DFT results

When zircon-type lutetium phosphate (#141) is calculated with PBE0, the second-order elastic constant C$_{33}$ is 394 GPa, the second-order elastic constant C$_{44}$ is 83.4 GPa and the second-order elastic constant C$_{66}$ is 23.3 GPa. Experimentally, it has a C33 of 382 GPa (Brillouin scattering), a C44 of 84.6 GPa (Brillouin scattering) and a C66 of 21.7 GPa (Brillouin scattering). We ran rev-vdW-DF2 on 3C-silicon carbide (#216) and found that its second-order elastic constant C$_{33}$ is 385 GPa, its second-order elastic constant C$_{44}$ is 243 GPa and its second-order elastic constant C$_{66}$ is 243 GPa. In experiments on it, the C44 is 256 GPa (β, single crystal, 298 K). When orthorhombic calcium stannate is calculated with LAK, the second-order elastic constant C$_{33}$ is 270 GPa, the second-order elastic constant C$_{44}$ is 78.8 GPa and the second-order elastic constant C$_{66}$ is 95.2 GPa. We ran PBE0 on 2H-MoSe2 (P63/mmc) and found that its second-order elastic constant C$_{33}$ is 3.3 GPa, its second-order elastic constant C$_{44}$ is 2.0 GPa and its second-order elastic constant C$_{66}$ is 67.2 GPa. When it is measured, the C33 is 54.9 GPa (femtosecond pump-probe), the C44 is 18.8 GPa (single crystal, micro-Brillouin light scattering) and the C66 is 71 GPa (single crystal, micro-Brillouin light scattering). We ran r2SCAN+D4 on Mg3Al2Si3O12 (Ia-3d) and found that its second-order elastic constant C$_{33}$ is 307 GPa, its second-order elastic constant C$_{44}$ is 95.1 GPa and its second-order elastic constant C$_{66}$ is 95.1 GPa. As measured, it has a C44 of 90 GPa (pyrope, garnet, single crystal, 298 K). When ytterbium telluride (YbTe) (#225) is calculated with r2SCAN0, the second-order elastic constant C$_{33}$ is 99.6 GPa, the second-order elastic constant C$_{44}$ is 21.5 GPa and the second-order elastic constant C$_{66}$ is 21.5 GPa. When rocksalt potassium chloride is calculated with r²SCAN, the second-order elastic constant C$_{33}$ is 46.3 GPa, the second-order elastic constant C$_{44}$ is 6.5 GPa and the second-order elastic constant C$_{66}$ is 6.5 GPa. Measurements on it find a C44 of 6.3 GPa (cubic, single crystal). We ran rVV10 on B1 lithium fluoride and found that its second-order elastic constant C$_{33}$ is 126 GPa, its second-order elastic constant C$_{44}$ is 62.1 GPa and its second-order elastic constant C$_{66}$ is 62.1 GPa. In experiments on it, the C44 is 62.8 GPa (cubic, single crystal, 298 K). We ran PBE on rhombohedral Bi (R-3m) and found that its second-order elastic constant C$_{33}$ is 28.5 GPa, its second-order elastic constant C$_{44}$ is 9.8 GPa and its second-order elastic constant C$_{66}$ is 22.2 GPa. In the lab, it shows a C33 of 38.1 GPa (single crystal, 300 K), a C44 of 11.5 GPa (at 290 K, by ultrasonic pulse echo overlap, on a single crystal) and a C66 of 19.4 GPa (single crystal, 301 K). When CoP (Pnma) is calculated with r2SCAN+rVV10, the second-order elastic constant C$_{33}$ is 335 GPa, the second-order elastic constant C$_{44}$ is 111 GPa and the second-order elastic constant C$_{66}$ is 126 GPa.